Simulation summary

In6MoO12 in R-3, No. 148
functional: hybrid DFT (HSE06)
electron complexity factor (HSE06): 2.1
HSE06 conduction-band effective mass in the light-mass direction: 3.29 mₑ
maximum eigenvalue of the electron effective mass tensor at the HSE06 level: 4.99 mₑ
min[E_CB2(k) − E_CB1(k)] for k near the CBM (HSE06): 0.07 eV
assured n-type complexity factor calculated with the HSE06 hybrid functional: 1.1
assured HSE06 electron DOS effective mass: 3.87 mₑ

(001) CsTl3Se2 surface in C2/m, No. 12
functional: DFT (r2SCAN)
surface energy γ: 0.1 J/m^2

SrCaSn in Pnma, No. 62
functional: hybrid DFT (HSE06)
ΔHf: -0.7 eV/atom

Ag2HgSe2 in P21/c
functional: hybrid DFT (HSE06)
calculated lowest direct bandgap: 0.84 eV
calculated band gap with SOC: 0.81 eV

(201) Ni5B2 surface in C2/c, No. 15, nonmagnetic calculation
functional: DFT-PBEsol
WF: 5.1 eV

(11-23) RbZnP surface in P63/mmc, No. 194
functional: DFT (r2SCAN)
surface energy γ: 0.4 J/m^2

1:2 ordered perovskite barium magnesium niobate, neutral niobium vacancy defect (Vac_Nb), in the niobium-rich limit
functional: DFT (r2SCAN)
formation energy: 14.4 eV

RbHg(NO3)Cl2 in P63/mmc, No. 194
functional: r2SCAN+rVV10
magnetization M: 0.0 μB/atom

YSi3 in Cmcm, No. 63
functional: DFT (r2SCAN)
mean energy for a set of vacant lattice sites: 1.59 eV

Sc2CH2 in P-3m1
functional: DFT (r2SCAN)
magnetization M: 0.0 μB/atom

Ni14Pd2Si16C in P1, no spin
functional: DFT (r2SCAN)
atomic volume: 12 Å³ per atom

(10-11) Mg3Au2Zn surface in P-3m1, No. 164
functional: DFT (r2SCAN)
WF: 3.8 eV

alpha-lithium aluminate in R-3m, No. 166
functional: DFT (r2SCAN)
ρ_calc: 3.42 g/cm3
ΔE vs. competing phases: -82 meV per atom
cohesion energy: 5.68 eV/atom
measured: density 3.41 g/cm³ (α)

manganese metasilicate (MnSiO3) in C2/c, No. 15
functional: hybrid DFT (HSE06)
maximum local magnetic moment: 4.24 μ_B
magnetic polarization J: 0.00 T
energy gain of the FM state over the most stable alternative spin configuration: -23 meV per magnetic atom

Y2Zn3Si in Pmc21, No. 26
functional: DFT (r2SCAN)
magnetization M: 0.0 μB/atom

HoFe2Ge2 in I4/mmm
functional: DFT (r2SCAN)
remark: 4f moments left out
magnetization M: 1.1 μB/atom
measured: saturation moment per atom 1.94 μB (along c, 2 K, SQUID magnetisation at 55 kOe)

LiMg24Ni7O32 in P4/mmm, No. 123
functional: DFT (r2SCAN)
calculated band gap Eg: 0.1 eV

VTe4 in P4/mcc, interstitial O
functional: r2SCAN+rVV10
binding energy for single-O insertion: 1.12 eV
relaxation volume Ω_rel of an interstitial oxygen atom: 3.0 Å^3
change in total magnetic moment of the cell on adding one O atom: 0.00 μ_B

delafossite copper scandium oxide in R-3m, No. 166
functional: hybrid DFT (HSE06)
calculated lowest direct bandgap: 3.68 eV
ρ_calc: 4.56 g/cm3
ΔE vs. competing phases: -13 meV per atom
measured: optical gap 3.88 eV (3-layer polytype, powder, UV-vis absorption spectra)

Pd5AuIn3 in P63/mcm, No. 193
functional: DFT (LDA)
rigidity modulus: 42 GPa
E: 116 GPa

Sr2CdTeO6 in Fm-3m
functional: r2SCAN+U, scaled to measurement
Mn²⁺ luminescence energy from r2SCAN+U: 2.23 eV

LuInO3 in Ibca, No. 73
functional: HSE06 with spin-orbit coupling
calculated band gap Eg: 3.6 eV

(11-20) Ba4H6O surface in P63mc, No. 186
functional: DFT (r2SCAN)
surface energy γ: 0.4 J/m^2

NbWO5 in P-1, No. 2, nonmagnetic calculation
functional: DFT (r2SCAN)
ρ_calc: 6.85 g/cm3
cohesion energy: 6.58 eV/atom
density of states at the Fermi level: 0.422 per eV per atom

Ni3N in P6322, interstitial O
functional: revTPSS
binding energy for single-O insertion: -0.71 eV
relaxation volume Ω_rel of an interstitial oxygen atom: 9.5 Å^3
change in total magnetic moment of the cell on adding one O atom: 2.17 μ_B

Ag2CuPS4 in I-4
functional: hybrid DFT (HSE06)
calculated lowest direct bandgap: 2.52 eV
ρ_calc: 4.48 g/cm3
ΔE vs. competing phases: 10 meV per atom

(001) Pd4Au3Ga surface in I4/mmm, No. 139
functional: RPA, on RPBE's structures
E_ads^RPA(CO): -1.29 eV

(0001) BaZrTeO6 surface in P-31c, No. 163
functional: DFT (r2SCAN)
remark: may be polar
surface energy γ: 1.7 J/m^2

Ba2TbSbO6 in Fm-3m, No. 225
functional: hybrid DFT (HSE06)
remark: 4f levels left out
calculated band gap Eg: 5.7 eV

RaAg2BiSb in P4/nmm, No. 129
functional: r2SCAN+rVV10
incompressibility: 54 GPa

CaMg15C8 in F-43m, No. 216
functional: r2SCANh
ρ_calc: 2.53 g/cm3
ΔE vs. competing phases: 221 meV per atom

HgPdP2O7 in C2/c, No. 15
functional: hybrid DFT (HSE06)
calculated band gap Eg: 3.4 eV